Formula  Symmetry  System  Method  Result  measured
LiScMn2O4 (lithium scandium manganese oxide)  P4/nmm  -  PBE+U  lattice parameter a 7.701 angstrom; c lattice constant 3.278 angstrom  -
TiNbN2 (titanium niobium nitride)  P-6m2  +2% uniaxial strain along [0001]  PBEsol  lattice parameter a 2.925 angstrom; c lattice constant 5.402 angstrom; ρ_calc 7.002 g/cm³; mean nearest-neighbor separation 2.155 angstrom; shortest Nb–neighbor distance in the first coordination shell 2.178 angstrom; maximum distance from Nb to its first-shell neighbors 2.178 angstrom  -
Pd4Se (palladium selenide)  P-42_1c  -0.5% biaxial strain in the (001) plane  r²SCAN  lattice parameter a 5.251 angstrom; c lattice constant 5.738 angstrom; ρ_calc 10.59 g/cm³; mean nearest-neighbor separation 2.465 angstrom; shortest Pd–neighbor distance in the first coordination shell 2.465 angstrom; maximum distance from Pd to its first-shell neighbors 3.119 angstrom  unstrained Pd4Se (P-421c): a = 5.23, c = 5.643 Å, density 10.74 g/cm³ (pycnometry)
MoSiC2  P63mc  at 6 GPa  PBE  lattice parameter a 3.083 angstrom; c lattice constant 11.10 angstrom; ρ_calc 5.381 g/cm³; mean nearest-neighbor separation 1.919 angstrom  -
ZnInAlO4 (zinc indium aluminum oxide)  Imma  -3% uniaxial strain along [010]  r²SCAN  lattice parameter a 5.918 angstrom; b 5.937 angstrom; c lattice constant 8.700 angstrom; ρ_calc 5.893 g/cm³; mean nearest-neighbor separation 1.967 angstrom; shortest O–neighbor distance in the first coordination shell 1.912 angstrom  -
W2MoS5Se  -  isolated sheet, +1% uniaxial strain along a shortest lattice vector  PBEsol  lattice parameter a 5.535 angstrom; b 9.474 angstrom; mean nearest-neighbor separation 2.408 angstrom; thickness excluding van der Waals radii 3.277 angstrom; shortest S–neighbor distance in the first coordination shell 2.392 angstrom; maximum distance from S to its first-shell neighbors 2.407 angstrom  -
intermetallic MgEu2Ga2  P4/mbm  -  PBE+U  lattice parameter a 7.627 angstrom; c lattice constant 4.816 angstrom  -
intermetallic Li2AgSn  F-43m  -  PBEsol  lattice parameter a 6.481 angstrom; ρ_calc 5.867 g/cm³; mean nearest-neighbor separation 2.806 angstrom  a = 6.552 Å (diffraction)
Li5Cl4Br  I4/mmm  at 8 GPa  PBEsol  lattice parameter a 3.444 angstrom; c lattice constant 24.27 angstrom; ρ_calc 2.958 g/cm³; mean nearest-neighbor separation 2.384 angstrom; shortest Li–neighbor distance in the first coordination shell 2.357 angstrom; maximum distance from Li to its first-shell neighbors 2.528 angstrom  -
ZrSi2O6  C2  +2% uniaxial strain along [100]  PBE  lattice parameter a 10.18 angstrom; b 4.989 angstrom; c lattice constant 5.834 angstrom; ρ_calc 2.729 g/cm³; mean nearest-neighbor separation 1.671 angstrom; shortest Si–neighbor distance in the first coordination shell 1.632 angstrom  -
SnSi3  R3m  -  PBEsol  lattice parameter a 4.034 angstrom; c lattice constant 39.71 angstrom; ρ_calc 3.614 g/cm³; mean nearest-neighbor separation 2.426 angstrom; shortest Sn–neighbor distance in the first coordination shell 2.526 angstrom; maximum distance from Sn to its first-shell neighbors 2.596 angstrom  -
Co8SiGe3  Imm2  at 8 GPa  PBEsol  lattice parameter a 3.886 angstrom; b 9.690 angstrom; c lattice constant 6.730 angstrom; ρ_calc 9.400 g/cm³; mean nearest-neighbor separation 2.292 angstrom; shortest Ge–neighbor distance in the first coordination shell 2.244 angstrom  -
KVAl10O17 (potassium vanadium aluminum oxide)  Cm  -  PBE+U  lattice parameter a 9.876 angstrom; b 5.687 angstrom; c lattice constant 12.00 angstrom; β (conventional cell) 105.6 degrees  -
Ti4CN3  R-3m  +1.5% biaxial strain in the (0001) plane  PBEsol  lattice parameter a 3.034 angstrom; c lattice constant 29.04 angstrom; ρ_calc 5.282 g/cm³; mean nearest-neighbor separation 2.123 angstrom; shortest Ti–neighbor distance in the first coordination shell 2.119 angstrom; maximum distance from Ti to its first-shell neighbors 2.148 angstrom  -
Ta2WC3 (tantalum tungsten carbide)  C2/m  at 5 GPa  PBEsol  lattice parameter a 13.51 angstrom; b 3.106 angstrom; c lattice constant 6.194 angstrom; ρ_calc 15.26 g/cm³; mean nearest-neighbor separation 2.185 angstrom; shortest W–neighbor distance in the first coordination shell 2.181 angstrom  -
TaNbC2 (tantalum niobium carbide)  P-6  -  r²SCAN  lattice parameter a 5.312 angstrom; c lattice constant 6.007 angstrom; ρ_calc 10.11 g/cm³; mean nearest-neighbor separation 2.161 angstrom  -
Ga2TeSe  P6_3mc  -3% biaxial strain in the (0001) plane  PBE+D3(BJ)  lattice parameter a 3.816 angstrom; c lattice constant 16.52 angstrom; ρ_calc 5.516 g/cm³; mean nearest-neighbor separation 2.493 angstrom; shortest Se–neighbor distance in the first coordination shell 2.493 angstrom; maximum distance from Se to its first-shell neighbors 2.493 angstrom  -
intermetallic Ru6Ir  P-3m1  -  r²SCAN  lattice parameter a 2.711 angstrom; c lattice constant 30.04 angstrom; ρ_calc 13.87 g/cm³; mean nearest-neighbor separation 2.642 angstrom; shortest Ru–neighbor distance in the first coordination shell 2.612 angstrom; maximum distance from Ru to its first-shell neighbors 2.711 angstrom  -
Ta4WN5 (tantalum tungsten nitride)  P-6m2  +1% uniaxial strain along [0001]  r²SCAN  lattice parameter a 2.925 angstrom; c lattice constant 14.52 angstrom; ρ_calc 15.08 g/cm³; mean nearest-neighbor separation 2.221 angstrom; shortest N–neighbor distance in the first coordination shell 2.204 angstrom; maximum distance from N to its first-shell neighbors 2.239 angstrom  -
Cu2Sb-type MnAlGe  P4/nmm  -  PBEsol  lattice parameter a 3.848 angstrom; c lattice constant 5.829 angstrom; ρ_calc 5.947 g/cm³; mean nearest-neighbor separation 2.506 angstrom; shortest Al–neighbor distance in the first coordination shell 2.519 angstrom; maximum distance from Al to its first-shell neighbors 2.723 angstrom  a = 3.914, c = 5.933 Å (Cu2Sb type), density 5.65 g/cm³ (tetragonal)
intermetallic NbCoPb  F-43m  -  PBEsol  lattice parameter a 5.977 angstrom; ρ_calc 11.17 g/cm³; mean nearest-neighbor separation 2.588 angstrom; shortest Nb–neighbor distance in the first coordination shell 2.588 angstrom; maximum distance from Nb to its first-shell neighbors 2.588 angstrom  -
NbW2MoSe8 (niobium tungsten molybdenum selenide)  Imm2  -  PBE+D3(BJ)  lattice parameter a 3.317 angstrom; b 25.24 angstrom; c lattice constant 5.748 angstrom; ρ_calc 8.203 g/cm³; mean nearest-neighbor separation 2.542 angstrom; shortest Se–neighbor distance in the first coordination shell 2.537 angstrom  -
Co2HfGa2  I4/mmm  -  PBEsol  lattice parameter a 3.837 angstrom; c lattice constant 9.660 angstrom; ρ_calc 10.18 g/cm³; mean nearest-neighbor separation 2.417 angstrom  -
GaAl2Sb3  Imm2  -  PBEsol  lattice parameter a 4.355 angstrom; b 13.05 angstrom; c lattice constant 6.143 angstrom; ρ_calc 4.652 g/cm³; mean nearest-neighbor separation 2.656 angstrom; shortest Al–neighbor distance in the first coordination shell 2.668 angstrom  -